Crystal & Symmetry & Case & observed & Functional & Calculated energy band gap [eV] \\
\hline
trigonal Ru₂NiAl₃ & P-3m1, #164 & biaxial ε∥ = +4.5%, (0001) plane & - & r²SCAN & 0.00 \\
wurtzite-kesterite Ag₂ZnSiS₄ & - & - & band gap = 3.28 eV (monoclinic, direct) & HSE06 & 2.99 \\
trigonal Mg₆Ir₂Cu & P-3m1, #164 & - & - & HSE06 & 0.00 \\
Mg2SiO4 & I-42d & at 3 GPa & Mg2SiO4 (forsterite, olivine, Pnma) at ambient pressure: band gap = 8.8 eV (approximate) & HSE06 & 6.78 \\
orthorhombic Al₄GeSnO₁₀ & Amm2, #38 & - & - & HSE06 & 5.45 \\
orthorhombic CaLaRhPt & Amm2, #38 & - & - & sX-LDA & 0.00 \\
monoclinic CuAgGa₂Br₈ & C2, #5 & at 1.5 GPa & - & MS-PBEl & 2.11 \\
tetragonal BeH₂ & I-42d, #122 & uniaxial strain ε = -3.6% along [100] & - & QSGW & 8.16 \\
ZrSHCl & R3m & - & - & LDA & 1.98 \\
orthorhombic Hf₃TaCN₃ & Immm, #71 & - & - & rev-vdW-DF2 & 0.00 \\
MgPbSi2Sb4 & I-4 & on the lattice of MgCdSi2Sb4 & - & HSE12s & 0.00 \\
hexagonal Mg₃N₂ & P6₃/mmc, #194 & - & Mg3N2 (anti-bixbyite, Ia-3): band gap = 2.8 eV & HSE06 & 2.53 \\
chalcopyrite ZnSiAs2 & I-42d & - & band gap = 1.7 eV & PBEsol+D3 & 0.99 \\
In8SnPb & C2/m & - & - & LDA & 0.00 \\
triclinic AlPS₂TeSe & P1, #1 & superlattice period 2 + 2 & - & LDA & 0.96 \\
rhombohedral YSc₂AlN₄ & R-3m, #166 & at 6 GPa & - & HSE06 & 1.08 \\
monoclinic Zr₂SSe₂Te & Cm, #8 & - & - & HSE06+D3(BJ) & 0.00 \\
tetragonal Pt₂Ag & I4/mmm, #139 & - & - & HISS & 0.00 \\
hexagonal TaRuAl & P-62m, #189 & - & - & r²SCAN & 0.00 \\
CrCo2Al & Fm-3m & +1% biaxial strain in the (001) plane & unstrained CrCo2Al (L2_1, Fm-3m): band gap = 0 eV (metallic, no gap) & optB88-vdW & 0.00 \\
trigonal Ta₂Ti₃C₂N₃ & P3m1, #156 & lattice parameters set to Ta₂Mo₃C₂N₃ values & - & HSE06 & 0.00 \\
rock salt CdSe & - & +2% biaxial strain parallel to (001), zero out-of-plane strain & unstrained CdSe (phase not stated): band gap = 1.74 eV (direct, approximate) & WC & 0.00 \\
monoclinic VRh & P2/m, #10 & +2% biaxial strain parallel to (001), zero out-of-plane strain & - & vdW-DF3-opt2 & 0.00 \\
B20-type MnGe & - & at 15 GPa & MnGe (P213) at ambient pressure: band gap = 0 eV (a metal, no gap) & rMS-RPBEl & 0.00 \\